Calculated properties

tetragonal K2NaMnF6 (No. 139) / PBE+U / maximum local spin moment: 3.810 μ_B
PbSnO2, isolated sheet, -0.75% uniaxial strain along a shortest lattice vector / MACE-MPA-0 (machine-learned potential) / strain energy E_s: 0.007 meV/atom / uniaxial stress as force per unit width (positive for tension): -0.010 N/m
CuSe (Cmcm), +1.6% biaxial strain in the (001) plane, other dimensions held / DFT-PBEsol (remark: doubtful) / average in-plane stress (σ_xx + σ_yy)/2 (tensile > 0): 3.329 GPa
laffittite (AgHgAsS3), +1.6% biaxial strain in the (010) plane, other dimensions held / DFT (r2SCAN) / strain energy E_s: 2.581 meV/atom / average in-plane stress (σ_xx + σ_yy)/2 (tensile > 0): 1.182 GPa
orthorhombic Nb2CrSi6 (No. 21) / MACE-MPA-0 (machine-learned potential) / G_H: 143.5 GPa / Young's modulus (Voigt–Reuss–Hill average): 349.9 GPa / ν_H: 0.219 / longitudinal sound speed in the polycrystalline material: 8.584 km s⁻¹ / polycrystalline transverse sound velocity: 5.149 km s⁻¹ / Debye temperature from elastic wave velocities: 706.2 K
GeSi2O6 (C222) / rSCAN / cell volume per atom: 14.6 Å³/atom
trigonal ScGe2SbS5 (No. 156) / rev-vdW-DF2 / CBM effective mass: 0.74 m_e
tetragonal YSc2InN4 (No. 139) / PET-MAD-S 1.6 (machine-learned potential) (remark: without LO-TO splitting) / top zone-centre optical mode: 530 1/cm
trigonal Al3AsSb2 (No. 156) / LAK / theoretical lowest direct band-gap energy E_dir: 0.974 eV
trigonal TiTaNbC3 (No. 164), P-3m1 order with 33% unlike pairs / WC (remark: doubtful: it includes the strain energy of another functional's geometry) / ΔE vs. P3m1 order: -0.052 meV/atom
trigonal MoSeTe (No. 164) / DFT (r2SCAN) (remark: doubtful: it includes the strain energy of another functional's geometry) / E_form: -0.49 eV per atom
orthorhombic SrZrO3 (No. 62) / rigid-ion Morse (force field) / incompressibility: 157 GPa [expt.: bulk modulus = 157 GPa (powder, quoted from McKnight et al. and Knight and Bull)]
PbMgSe2 (Cm) / HSE06@PBE / theoretical lowest direct band-gap energy E_dir: 1.417 eV
trigonal In2AsSb (No. 156) / optB88-vdW / cell volume per atom: 33.5 Å³/atom
rhombohedral SrTiO3 (No. 160) / DFT (LDA) (remark: doubtful) / hole effective mass m_h* harmonically averaged over directions: 1.126 m_e
tetragonal H4ScNF4 (No. 140), at 6 GPa / CHGNet 0.3.0+D3(BJ) (machine-learned potential) / cell volume per atom: 9.0 Å³/atom [expt.: H4ScNF4 (Pnma) at ambient pressure: volume = 10.73 Å³/atom (93 K, diffraction)]
2H-SiC (No. 186), -1.5% biaxial strain in the (0001) plane / GFN1-xTB (tight binding) / cell volume per atom: 11.0 Å³/atom [expt.: unstrained SiC (P63mc): volume = 10.34 Å³/atom (diffraction)]
Ca2TaSnO6 (P4/mmm) / MACE-MPA-0 (machine-learned potential) / cell volume per atom: 13.5 Å³/atom
tetragonal RbNaH2 (No. 123) / PBE0 / theoretical lowest direct band-gap energy E_dir: 3.734 eV
cubic SnS2 (No. 227), -1.6% uniaxial strain along [111] / DFT-PBE / CBM effective mass: 0.40 m_e
rhombohedral Ni3Fe (No. 166), -2.4% uniaxial strain along [0001] / EAM (force field) / cell volume per atom: 10.9 Å³/atom [expt.: unstrained Ni3Fe (Pm-3m): volume = 11.14 Å³/atom (diffraction)]
orthorhombic Ti2Nb2CoRu3 (No. 69), -2.25% biaxial strain in the (100) plane / DFT-PBEsol (remark: doubtful) / cell volume per atom: 14.3 Å³/atom
monoclinic PdAu2Cu3Sn2 (No. 6) / revTPSS (remark: doubtful: it includes the strain energy of another functional's geometry) / E_form: -0.15 eV per atom
rhombohedral MgHgS2 (No. 160) / HSE06@PBE / theoretical lowest direct band-gap energy E_dir: 1.777 eV